Simulation summary

compound	symmetry	system	functional	remark	result	experimental value
AlAgCu2	P-3m1	on the lattice of NiAgCu2	DFT (LDA)	-	calculated band gap 0.00 eV	-
BiSb3Se6	R3m	-	DFT (LDA)	-	formation energy -0.28 eV per atom	-
L12 Pt3Ag	-	(110) biaxial strain, ε = +1%	WC	doubtful	mean Fermi velocity 3.990 10⁵ m/s	-
In3AlGa2Se6	-	two-dimensional crystal, in-plane εxx = εyy = +4.8%	GLLB-SC	-	electron effective mass 0.20 electron masses	-
SiC	Pmm2	(010) biaxial strain, ε = +2.4%	GFN1-xTB (tight binding)	-	volume 11.7 Å³ per atom	unstrained SiC (R3m): volume 10.35 Å³/atom (diffraction)
Ge2SbScTe5	P3m1	+2% uniaxial strain along [1-100], other dimensions held	hybrid DFT (HSE06)	-	calculated band gap 0.66 eV	-
Ag2InSbO5	P4mm	-	DFT (r2SCAN)	-	volume 14.4 Å³ per atom	-
ordered Sn0.125Si0.875C	Pm	-	PET-OMAD-S+D3(BJ) (machine-learned potential)	without LO-TO splitting	highest zone-center phonon 920 cm⁻¹	-
CaRu2SnO6	R32	-	MACE-MPA-0 (machine-learned potential)	-	volume 11.9 Å³ per atom	-
ordered PbZr0.5Ti0.5O3	I4mm	+0.8% strain applied along the [001] axis	DFT (PBEsol)	-	mean electronic relative permittivity 6.816; long-wavelength refractive index (mean over directions) 2.611; birefringence (extraordinary less ordinary index) -0.068	PbZr0.5Ti0.5O3 (alloy, P4mm): refractive index 2.54 (film, ellipsometry at 633 nm); PbZr0.5Ti0.5O3 (perovskite, P4mm): electronic permittivity 5.64 (film, spectroscopic ellipsometry)
Ru3Ir2NiCu2	C222	-	SCAN	doubtful: it includes the strain energy of another functional's geometry	formation energy 0.15 eV per atom	-
ordered Hf0.5Zr0.5O2	P21/c	-	DFT (PBEsol)	-	energy relative to the I41/a structure 29.68 meV/atom	-
La2LuAlO6	C2/m	+0.8% strain applied along the [001] axis	DFT (r2SCAN)	-	electron effective mass 1.09 electron masses	-
Ag6GaAlF12	R-3m	-	PET-MAD-S 1.6 (machine-learned potential)	without LO-TO splitting	highest zone-center phonon 664 cm⁻¹	-
W2CrAlN2	P4mm	-	DFT (PBEsol)	-	volume 11.1 Å³ per atom	-
PbSnAs2	R3m	at 2 GPa	PET-OMAD-S+D3(BJ) (machine-learned potential)	-	volume 29.3 Å³ per atom	-
ordered MgSe0.5Te0.5	R3m	-	DFT (PBEsol)	-	elastic constant C33 67.35 GPa; elastic constant C44 11.14 GPa; Poisson's ratio (Hill average) 0.355; longitudinal speed of sound in a polycrystal 4.047 km/s; transverse speed of sound in a polycrystal 1.919 km/s; elastic Debye temperature 207.8 K	-
GaAlNSb	P3m1	-	DFT (LDA)	-	volume 17.8 Å³ per atom	-
CoCu	R-3m	-0.75% strain applied along the [11-20] axis	DFT (PBE)	-	magnetic moment 0.79 μB per atom	-
Fe2Co3Ni3	P-4m2	-	DFT (r2SCAN)	doubtful: it includes the strain energy of another functional's geometry	formation energy -0.05 eV per atom	-
ordered PbS0.75Se0.25	Cmmm	-	DFT (PBE)	-	lattice constant a 8.574 Å; lattice constant b 12.12 Å; lattice constant c 4.286 Å; density 7.483 g/cm³; mean distance to the nearest neighbour 3.012 Å; shortest distance from Se to its first shell of neighbours 3.067 Å	-
TaNbWC3	P3m1	-1.5% strain applied along the [0001] axis	DFT (PBEsol)	doubtful: the k-mesh, or the interpolation on it, may be too coarse	density of states within about 0.2 eV of the Fermi level 0.379 states/eV per atom	-
AlNbC2	P63mc	-	DFT (PBEsol)	-	calculated smallest direct gap 1.121 eV	-
Ni5Ga3	Cmmm	+2% strain applied along the [001] axis	DFT (PBEsol)	-	lattice constant a 6.578 Å; lattice constant b 7.418 Å; lattice constant c 3.769 Å; density 9.077 g/cm³; mean distance to the nearest neighbour 2.433 Å; shortest distance from Ni to its first shell of neighbours 2.383 Å	Ni5Ga3 (Cmmm): a = 6.72, b = 7.53, c = 3.77 Å (diffraction, on the paper's own axes)
ordered Sn0.25Ge0.75	P63mc	(0001) biaxial strain, ε = +1%	DFT (PBEsol)	-	lattice constant a 4.208 Å; lattice constant c 13.62 Å; density 5.351 g/cm³; mean distance to the nearest neighbour 2.527 Å; shortest distance from Sn to its first shell of neighbours 2.607 Å; longest distance from Sn to its first shell of neighbours 2.643 Å	-
NiGaAs	F-43m	-	DFT (LDA)	-	bulk modulus 133 GPa	-
Ag2CuSn	P3m1	at 10 gigapascals	DFT (PBE)	doubtful	mean Fermi velocity 9.994 10⁵ m/s	-
BiSbSeTe2	P2/m	-	DFT (r2SCAN)	doubtful: so small a gap may close between the k-points	calculated band gap 0.08 eV	-
ordered InP0.25As0.5Sb0.25	Aem2	-	PET-OMat-S+D3(BJ) (machine-learned potential)	-	shear modulus (Hill average) 24.36 GPa; Young's modulus (Hill average) 63.11 GPa; highest zone-centre vibration of the computed cell 293.7 cm⁻¹; energy relative to the Pmm2 order 3.577 meV/atom	-
MgZn2O3	Cm	-	PBEsol+D3	doubtful: it includes the strain energy of another functional's geometry	formation energy -1.87 eV per atom	-
Au4InSb	F-43m	-	MACE-MPA-0 (machine-learned potential)	-	formation energy -0.01 eV per atom	-
In5AlSb4As2	Cm	-	PET-OMAD-S (machine-learned potential)	-	lowest optical phonon at the zone centre (negative if imaginary) 33.39 cm⁻¹	-